Computed values

Task: estimate the HSE06+D3(BJ) result for the (110) surface of chalcopyrite CdSnAs2 (space group I-42d) (4.3 Å film).
Answer: calculated electronic band gap 1.69 eV
In experiments on bulk CdSnAs2 (chalcopyrite, I-42d), the band gap is 0.26 eV.

Task: estimate the DFT-HSE06 result for the (100) surface of LaTeF (space group P4/nmm) (4.3 Å film).
Answer: calculated electronic band gap 2.91 eV

Q: What does PBE+D3(BJ) give for a 2D slab of ordered Mg$_{0.5}$Zn$_{0.5}$Br$_{2}$ (space group P2/m) (2 layers)?
A: The calculated electronic band gap is 3.46 eV.

Q: What does DFT (LDA) give for a (100) surface slab of cobalt nickel silicide (CoNiSi$_{4}$) (about 8 Å thick ({110} on the underlying cubic axes), with Ir for the outermost Co)?
A: The calculated electronic band gap is 0.00 eV.

Task: estimate the DFT-r2SCAN result for a (100)-oriented surface of Cu-Al compound Cu$_{4}$Al$_{3}$ (space group C2/m) (12.7 Å film).
Answer: calculated electronic band gap 0.00 eV
When bulk Cu4Al3 (monoclinic) is measured, the band gap is 0 eV (metallic, no gap).

Task: estimate the SCAN result for a disilicon dinitride oxide(010) slab (space group Cmc2$_{1}$) (11.1 Å film).
Answer: calculated electronic band gap 3.47 eV

Task: estimate the RPBE result for a (110) surface slab of indium(III) nitride (about 8 Å thick, with Ti for the outermost In).
Answer: calculated electronic band gap 0.00 eV

Q: What does HSE06+D3(BJ)-ATM give for Zn2SSe (space group P3m1)?
A: The calculated electronic band gap is 2.46 eV.

Q: What does DFT-PBE give for AgAl (space group P-3m1)?
A: The calculated electronic band gap is 0.00 eV.

Task: estimate the PBEsol+D3 result for the (001) surface of rutile-type CaBr2 (space group P42/mnm) (4.4 Å film).
Answer: calculated electronic band gap 4.77 eV

Task: estimate the DFT-PBEsol result for a ferroelectric LN(11$\bar{2}$0) slab (7.7 Å film).
Answer: calculated electronic band gap 2.90 eV
As measured, bulk LiNbO3 (R3c) has a band gap of 4.0 eV (approximate).

Q: What does DFT-PBEsol give for a (110)-oriented surface of magnesium hafnium nitride (MgHfN$_{2}$) (space group I$\bar{4}$2d) (8.6 Å film)?
A: The calculated electronic band gap is 1.32 eV.

Task: estimate the HSE06@PBE result for an yttrium orthoaluminate(11$\bar{2}$0) slab (space group R$\bar{3}$c) (5.3 Å film).
Answer: calculated electronic band gap 5.52 eV

Q: What does GW (G0W0@PBEsol) give for SnGeSe2 (space group Pmc21)?
A: The calculated electronic band gap is 0.94 eV.

Task: estimate the DFT-PBE result for the (11-20) surface of BeTiB (space group P-6m2) (6.6 Å film).
Answer: calculated electronic band gap 0.00 eV

Q: What does DFT-PBE give for a SnGe$_{2}$SeTe$_{2}$(11$\bar{2}$0) slab (space group P3m1) (6.3 Å film)?
A: The calculated electronic band gap is 0.61 eV.

Task: estimate the HSE06@PBE result for zinc blende Si$_{0.5}$Ge$_{0.5}$.
Answer: calculated electronic band gap 1.07 eV
When Si0.5Ge0.5 (alloy, amorphous) is measured, the optical gap is 1.45 eV (film, hydrogenated a-Si,Ge:H, about 50 at.% Ge, glow discharge, Tauc plot).

Task: estimate the PBE0@PBE result for a wurtzite aluminum arsenide(11$\bar{2}$0) slab (10.0 Å film).
Answer: calculated electronic band gap 2.85 eV
Measurements on bulk AlAs (F-43m) find a band gap of 2.17 eV (indirect, approximate).

Task: estimate the DFT-HSE06 result for ordered Sc$_{0.5}$Ga$_{0.5}$N (space group P3m1).
Answer: calculated electronic band gap 3.29 eV

Task: estimate the PBE0@PBE result for an ordered Sn$_{0.25}$Si$_{0.75}$(110) slab (space group C2/m) (7.7 Å film, hydrogen-capped).
Answer: calculated electronic band gap 2.89 eV

Q: What does DFT-PBE give for a (100)-oriented surface of lanthanum iridium germanide (LaIrGe$_{3}$) (space group I4mm) (11.2 Å film)?
A: The calculated electronic band gap is 0.00 eV.
In the lab, bulk LaIrGe3 (I4mm) shows a band gap of 0 eV (a metal, no gap).

Q: What does DFT (LDA) give for a 2D slab of Hg$_{2}$PI (space group R3m) (1 layer)?
A: The calculated electronic band gap is 0.00 eV.

Task: estimate the PBE+D3(BJ) result for an ordered AlP$_{0.75}$As$_{0.25}$(010) slab (space group Cm) (7.8 Å film).
Answer: calculated electronic band gap 1.29 eV

Task: estimate the DFT (LDA) result for the (110) surface of zinc-blende ZnS (space group F-43m) (9.5 Å film).
Answer: calculated electronic band gap 2.31 eV
In the lab, bulk ZnS (sphalerite, F-43m) shows a band gap of 3.6 eV.